Ni2MnIn (Fm-3m) / BLYP / a-axis lattice constant 6.163 Å; vs measured: a = 6.071 Å (L2_1, X-ray diffraction)
Au2HfAl (Fm-3m) / GGA-PBE / a-axis lattice constant 6.623 Å; vs measured: a = 6.55 Å (Cu2AlMn type, from two-phase alloy of this nominal composition, X-ray powder diffraction)
CrCl2 (Pnnm) / AM05 / a-axis lattice constant 6.399 Å / length of lattice vector b 6.830 Å / length of lattice vector c 3.352 Å; vs measured: a = 5.974, b = 6.624, c = 3.488 Å (diffraction, on the paper's own axes)
Lu5Ge3 (P63/mcm) / revPBE / a-axis lattice constant 8.349 Å / length of lattice vector c 6.273 Å; vs measured: a = 8.24, c = 6.17 Å (hexagonal)
orthorhombic silicon diselenide / revPBE (remark: it relaxed far from the starting structure) / a-axis lattice constant 8.150 Å / length of lattice vector b 14.186 Å / length of lattice vector c 5.969 Å; vs measured: a = 6.003 Å (quoted from Pearson's Handbook, on the paper's own axes)
NaV2O5 (Pmmn) / PBE+D3 / a-axis lattice constant 3.597 Å / length of lattice vector b 11.276 Å / length of lattice vector c 4.790 Å; vs measured: a = 11.316, b = 3.611, c = 4.797 Å (alpha' high-temperature orthorhombic, 300 K, X-ray diffraction, on the paper's own axes)
Fe3Al2Si4 (Cmcm) / GGA-PBE / a-axis lattice constant 3.654 Å / length of lattice vector b 12.221 Å / length of lattice vector c 10.078 Å; vs measured: a = 3.669, b = 12.385, c = 10.147 Å (293 K, diffraction, on the paper's own axes)
chalcopyrite CuGaTe2 (I-42d) / r2SCAN0 / a-axis lattice constant 6.033 Å / length of lattice vector c 11.947 Å; vs measured: a = 6.013, c = 11.92 Å (chalcopyrite)
hexagonal Laves phase zirconium dialuminide / r2SCAN meta-GGA / a-axis lattice constant 5.278 Å / length of lattice vector c 8.731 Å; vs measured: a = 5.271, c = 8.758 Å (C14)
NbCo3 (P63mc) / r2SCAN+rVV10 / a-axis lattice constant 4.703 Å / length of lattice vector c 15.560 Å
alpha-tin monoxide / DFT-LDA / a-axis lattice constant 3.767 Å / length of lattice vector c 4.656 Å; vs measured: a = 3.804, c = 4.826 Å (tetragonal PbO (B10) type)
Ti3GeC2 (P63/mmc) / r2SCAN-L / a-axis lattice constant 3.094 Å / length of lattice vector c 17.784 Å; vs measured: a = 3.077, c = 17.76 Å (Ti3SiC2 type)
Cs2ZnGe3Se8 (P212121) / GGA-PBE / a-axis lattice constant 7.723 Å / length of lattice vector b 13.803 Å / length of lattice vector c 17.936 Å; vs measured: a = 7.576, b = 12.619, c = 17.654 Å (293 K, diffraction, on the paper's own axes)
A15 Zr3Au / HSE06 hybrid DFT / a-axis lattice constant 5.503 Å; vs measured: a = 5.482 Å (A15)
LaPdBi (F-43m) / LAK / a-axis lattice constant 7.082 Å; vs measured: a = 6.82 Å
MgCu2 (Fd-3m) / OFR2 / a-axis lattice constant 6.918 Å; vs measured: a = 7.04 Å (Cu2Mg type (C15))
perovskite neodymium scandate / optB88-vdW / a-axis lattice constant 5.818 Å / length of lattice vector b 8.031 Å / length of lattice vector c 5.590 Å; vs measured: a = 5.777, b = 8.007, c = 5.581 Å (diffraction, on the paper's own axes)
defect chalcopyrite zinc thiogallate / GGA-PBE / a-axis lattice constant 5.371 Å / length of lattice vector c 10.505 Å; vs measured: a = 5.274, c = 10.44 Å (defect chalcopyrite, 298 K, structure uncertain)
chalcopyrite copper aluminum ditelluride / revPBE / a-axis lattice constant 6.145 Å / length of lattice vector c 12.193 Å; vs measured: a = 5.93 Å
Ba2YCu4O8 (Y-124) (Cmmm) / r2SCAN+D3 / a-axis lattice constant 3.847 Å / length of lattice vector b 26.929 Å / length of lattice vector c 3.840 Å; vs measured: a = 3.868, b = 27.15, c = 3.834 Å (11 K, diffraction, on the paper's own axes)
NbI5 (P-1) / vdW-DF2 / a-axis lattice constant 7.330 Å / length of lattice vector b 7.941 Å / length of lattice vector c 10.817 Å / α 108.69 degrees / β angle 91.07 degrees / interaxial angle gamma 116.23 degrees; vs measured: a = 7.591, b = 10.322, c = 6.977 Å (X-ray diffraction, on the paper's own axes)
LiOH (lithium hydroxide) (P4/nmm) / rVV10 / a-axis lattice constant 3.529 Å / length of lattice vector c 4.243 Å; vs measured: a = 3.557, c = 4.349 Å (tetragonal)
aluminate sodalite Ca4Al6WO16 (I-43m) / revTPSS / a-axis lattice constant 9.414 Å; vs measured: a = 9.29 Å (diffraction)
olivine-type beryllium aluminate / optB88-vdW / a-axis lattice constant 9.471 Å / length of lattice vector b 5.514 Å / length of lattice vector c 4.453 Å; vs measured: a = 9.396, b = 5.471, c = 4.424 Å (298 K, diffraction, on the paper's own axes)